compound  space group  case  functional  remark  result  experimental value
Ruddlesden–Popper Li2SrTa2O7  I4/mmm  -  DFT (r2SCAN)  -  static dielectric constant 52.4  Li2SrTa2O7 (Cmcm): static permittivity 24.2 (powder, microwave dielectric measurement)
TlMnF4  C2/c  for T = 300 K  r²SCAN+U  -  cubic-to-harmonic force ratio in percent at classical thermal displacements 20; 4ph percentage of the scattering rate of heat-carrying modes 28; percent of lattice heat conduction due to interband phonon tunneling 36  -
Sr7Os4O19  C2/m  -  DFT (r2SCAN)  -  rms vibrational amplitude of Sr in the a direction at 298 K 0.090 Å; b-axis RMS displacement of Sr at 298 K 0.097 Å; 298 K rms displacement ⟨u_c²⟩^(1/2) of strontium atoms 0.085 Å; rms vibrational amplitude of Os in the a direction at 298 K 0.059 Å; b-axis RMS displacement of Os at 298 K 0.063 Å; 298 K rms displacement ⟨u_c²⟩^(1/2) of osmium atoms 0.060 Å  -
Al(IO3)3 (aluminum iodate)  P63  holes  r²SCAN+SOC  The holes are so heavy that they may hop rather than move in bands, which the calculation assumes  thermoelectric power (TEP) at 900 K with doping of 1e+18 per cubic centimetre 840 uV/K; thermoelectric power (TEP) at 900 K with doping of 1e+19 per cubic centimetre 642 uV/K; thermoelectric power (TEP) at 900 K with doping of 1e+20 per cubic centimetre 444 uV/K; thermoelectric power (TEP) at 900 K with doping of 1e+21 per cubic centimetre 246 uV/K  -
PtOF2  Pca21  -  r²SCAN+rVV10 and r²SCAN  -  frequency of the strongest IR mode 514 cm-1; absolute infrared intensity of the most intense band 260 km/mol; combined IR intensity of all vibrational modes 839 km/mol; frequency of the highest polar LO mode 717 cm-1  -
UTiNb2O10  Fddd  holes  r²SCAN+SOC  The holes are so heavy that they may hop rather than move in bands, which the calculation assumes  maximum S²σ/τ at 300 K 9.1 ×10¹⁰ W/(m K² s); maximum S²σ/τ at 600 K 12 ×10¹⁰ W/(m K² s); maximum S²σ/τ at 900 K 15 ×10¹⁰ W/(m K² s)  -
Cr2VSe4  C2/m  -  DFT (r2SCAN)  -  energy above the convex hull 0.0 meV/atom; cohesive energy (E_coh) 4.03 eV per atom; crystal density 5.70 g/cm3  -
Ca3Mg2Cu2As4  P-3m1  -  r²SCAN+SOC  The undoped crystal's own electrons and holes change the coefficient by 10 μV/K or more up to 10¹⁸ per cm³ at 600 K and up to 10¹⁹ at 900 K, and the second set's often at heavier doping and lower temperature too. Those values hang on the gap, and on giving electrons and holes the same relaxation time. r2SCAN usually makes a gap too narrow. HSE06 gives these bands a gap of 0.87 eV  Seebeck coefficient S (undoped, DOS scattering, 300 K) 773 uV/K; Seebeck coefficient S (undoped, DOS scattering, 600 K) 426 uV/K; Seebeck coefficient S (undoped, DOS scattering, 900 K) 319 uV/K  -
Ca3MgFe2(CO3)6  P-1  -  r²SCAN+U  -  average on-site force constant of Ca 125 N/m; average on-site force constant of Mg 158 N/m; average on-site force constant of Fe 157 N/m; average on-site force constant of C 900 N/m; average on-site force constant of O 397 N/m  -
HgBeTe2  Pna21  -  r²SCAN+rVV10 and r²SCAN  signs depend on the cell's orientation  piezoelectric coefficient d15 3.5 pC/N; piezoelectric coefficient d24 4.4 pC/N; piezoelectric coefficient d31 0.7 pC/N; piezoelectric coefficient d32 0.4 pC/N; piezoelectric coefficient d33 -0.2 pC/N  -
LaCuTe2  P2/m  -  r²SCAN+rVV10  -  La root mean square displacement (1D RMSD) at 298 K 0.098 Å; Cu root mean square displacement (1D RMSD) at 298 K 0.128 Å; Te root mean square displacement (1D RMSD) at 298 K 0.103 Å  -
DyBi2O4Br  P4/mmm  -  DFT (r2SCAN)  -  Fröhlich α (electrons) 1.40; conduction-band polaron binding energy 62 meV; electron polaron effective mass 0.34 m0; Fröhlich coupling constant α for holes 2.79; polaron binding energy for holes 128 meV; average energy of the polar longitudinal-optic modes 44 meV  -
BiF5 (bismuth pentafluoride)  I4/m  holes  r²SCAN+SOC  The holes are so heavy that they may hop rather than move in bands, which the calculation assumes  maximum S²σ/τ at 300 K 15 ×10¹⁰ W/(m K² s); maximum S²σ/τ at 600 K 17 ×10¹⁰ W/(m K² s); maximum S²σ/τ at 900 K 16 ×10¹⁰ W/(m K² s)  -
Pt2In14Ga3O8F15  R-3  -  DFT (r2SCAN)  -  average Pt vibrational frequency ω_av 150 cm-1; average In vibrational frequency ω_av 131 cm-1; average Ga vibrational frequency ω_av 251 cm-1; average O vibrational frequency ω_av 424 cm-1; average F vibrational frequency ω_av 261 cm-1  -
TaS3 (tantalum trisulfide)  P21/m  -  r²SCAN+rVV10  -  vibrational free energy at 50 K 45 meV/atom; vibrational free energy at 100 K 43 meV/atom; vibrational free energy at 200 K 31 meV/atom; vibrational free energy at 298 K 9 meV/atom; vibrational free energy at 600 K -97 meV/atom; vibrational free energy at 1000 K -297 meV/atom  -
Mg6GeO8  Fm-3m  -  DFT (r2SCAN)  -  Fröhlich effective mass for holes 3.7 m0; Fröhlich effective mass for electrons 0.38 m0  -